According to PET-MAD-S 1.6 (machine-learned potential), MgCd2BeS4 [Pm] has a volume per atom of 21.7 A^3/atom.
According to rVV10, TiSn3Te7S [Pm] has a volume per atom of 31.9 A^3/atom.
According to PET-OMat-S (machine-learned potential), Hg3MgSe4 [R3m] has a volume per atom of 29.8 A^3/atom.
At the SevenNet-0 (machine-learned potential) level, Hf3Ti3Mo2Ga4 [C2/m] shows a volume per atom of 17.3 A^3/atom.
According to GGA-PBEsol, Al2BiSbO8 [Immm] has a volume per atom of 10.7 A^3/atom.
According to r²SCAN, Ba2IrO4 [I4/mmm] (+1% biaxial strain in the (110) plane) has a volume per atom of 15.5 A^3/atom.
At the HSE level, TaVO5 [P-1] shows a volume per atom of 11.1 A^3/atom. In the lab, TaVO5 (Pnma) shows a volume of 16.19 Å³/atom (diffraction).
According to r²SCAN+D4, BeHg3TeS3 [R3m] has a volume per atom of 24.6 A^3/atom.
According to r²SCAN, In2BP3 [I-4m2] has a volume per atom of 20.4 A^3/atom.
According to GGA-PBEsol, InAu2AsS4 [P1] (at 2 GPa) has a volume per atom of 20.8 A^3/atom.
According to vdW-DF2, K2HgSiSe4 [I-42m] has a volume per atom of 30.2 A^3/atom.
At the SevenNet-0 (machine-learned potential) level, ZnAlBO4 [I-4] shows a volume per atom of 10.5 A^3/atom.
At the HSE level, Pt2Ge2TeS [P21] shows a volume per atom of 18.8 A^3/atom.
At the rVV10 level, Sn3O4 (tritin tetroxide) [P21/c] shows a volume per atom of 17.2 A^3/atom.
At the rVV10 level, SnGe2Sb2Te6 [R3m] shows a volume per atom of 32.5 A^3/atom.
According to LDA, Ag2GeTe2S [Cmc21] has a volume per atom of 26.5 A^3/atom.
According to HISS, TaW2B6 [R-3m] (uniaxially strained by -1.5% along [11-20]) has a volume per atom of 8.7 A^3/atom.
At the GFN1-xTB (tight binding) level, InAl3P3As [P3m1] shows a volume per atom of 22.7 A^3/atom.
At the GGA-PBEsol level, Zn3CdSe4 [Amm2] shows a volume per atom of 25.0 A^3/atom.
At the r²SCAN level, NaReCl6 [R-3] (remark: doubtful: two programs disagree under PBEsol) shows a volume per atom of 27.4 A^3/atom.
At the rSCAN level, GaAlPAs [R3m] (uniaxially strained by -2% along [0001]) shows a volume per atom of 21.4 A^3/atom.
At the GGA-PBEsol level, CsBi2F7 [Cmmm] (+1.5% uniaxial strain along [001]) shows a volume per atom of 19.7 A^3/atom.
According to MACE-MPA-0 (machine-learned potential), Sr2MoWO6 [P-1] has a volume per atom of 13.6 A^3/atom.
At the SevenNet-0 (machine-learned potential) level, Ni3In [Pm-3m] shows a volume per atom of 13.0 A^3/atom.